Simulation summary

When Lu6CuIn5O18 (Cm) is calculated with r²SCANh, the V/N is 13 A^3/atom.

We ran DFT-HSE06 on Ba3GeO5 (I4/mcm) and found that its calculated VBM–CBM gap is 4.5 eV.

When Ta4Fe4Si7 (I4/mmm) is calculated with DFT-r2SCAN, the formation enthalpy is -0.5 eV per atom.

We ran DFT-r2SCAN on Co25Ru4 (I-43m) and found that its G is 81 GPa and its modulus of elasticity is 218 GPa.

When CuSe (Cmcm) is calculated with DFT-PBEsol, the incompressibility is 76 GPa.

When a neutral vacancy on the O sublattice in La2FeGaO6 (P2_1/c) (O-rich) is calculated with DFT-r2SCAN, the E_f is 4.9 eV.

We ran DFT-HSE06 on ZrTaN3 (Pnma) and found that its calculated smallest valence-to-conduction band separation at the same k-point is 0.47 eV, its calculated band gap with SOC is 0.49 eV, its calculated density is 9.84 g/cm3 and its decomposition energy ΔE_d (compound minus competing phases) is 57 meV per atom.

We ran DFT-r2SCAN on the Li2Ag4In3 (010) surface (C2/m) and found that its workfunction is 4.1 eV.

We ran r²SCAN+rVV10 on CsAuSnSe3 (C2/m) and found that its formation enthalpy is -0.7 eV per atom.

When a neutral vacancy on the Zn sublattice in Hg2ZnO3 (Cmc2_1) is calculated with DFT-r2SCAN, the net magnetic moment of the vacancy supercell relative to the pristine supercell is 0.00 μB.

We ran DFT-r2SCAN on the LaPt2Zn9 (210) surface (I4_1/amd) and found that its workfunction is 4.0 eV.

When Mg16Ga8AsP7N32 (Cm) is calculated with r²SCANh, the calculated VBM–CBM gap is 3.9 eV.

We ran DFT-r2SCAN on CaMg4Zn2 (Cmmm) and found that its G is 18 GPa and its modulus of elasticity is 47 GPa.

When TiGe (Pnma) is calculated with DFT-PBEsol, the magnetic moment per atom is 0.0 μB per atom.

We ran DFT-r2SCAN on the Sc2MgN (10-14) surface (R-3m) and found that its surface energy σ is 1.2 J m-2.

When Mg2SeS (P-4m2) is calculated with a hybrid's calculation of manganese's light (HSE06 ΔSCF on r²SCAN+U's structure, scaled to measurement), the emission energy E_em of Mn²⁺ is 2.2 eV.